rMGGAC gives Hf₂CrN (#164) a calculated bandgap energy of 0.0 eV.

r²SCAN gives RuRh2Ag (P3m1) a calculated bandgap energy of 0.0 eV.

GGA-PBEsol gives ordered Ba₀.₅Sr₀.₅Cl₂ (#123) (1/1 superlattice) (remark: doubtful: two programs disagree under PBEsol) a calculated bandgap energy of 5.1 eV.

HSE06 gives chalcopyrite magnesium silicon nitride (#122) a calculated bandgap energy of 4.8 eV. As measured, MgSiN2 (Pna21) has a band gap of 5.6 eV (X-ray emission and absorption).

DD-r2SCANH gives HfNb₃O₆ (#148) a calculated bandgap energy of 2.4 eV.

HSE06 gives Mg₆ZnO₇ (#166) (under 2 GPa) a calculated bandgap energy of 5.5 eV.

LDA+SOC predicts that TeSe₂ (#166) (+1% isotropic strain within the (0001) plane) has a calculated bandgap energy of 0.0 eV.

TM predicts that SrHfP2O8 (P-3m1) has a calculated bandgap energy of 4.3 eV.

HSE06 predicts that ordered Hf₀.₅Zr₀.₅O₂ (#88) has a calculated bandgap energy of 6.0 eV.

HSE06 gives B1 zinc sulphide a calculated bandgap energy of 0.7 eV. In experiments on ZnS (phase not stated), the band gap is 3.66 eV (300 K, direct).

PBEsol+D3(BJ) predicts that chalcopyrite silver aluminium selenide (#122) (+2% [100] uniaxial strain, lateral dimensions fixed) has a calculated bandgap energy of 1.1 eV. When unstrained AgAlSe2 (I-42d) is measured, the band gap is 2.55 eV.

GGA-PBEsol predicts that Cd₄Zn₃S₅Te₂ (#160) (-1% isotropic strain within the (0001) plane) has a calculated bandgap energy of 0.0 eV.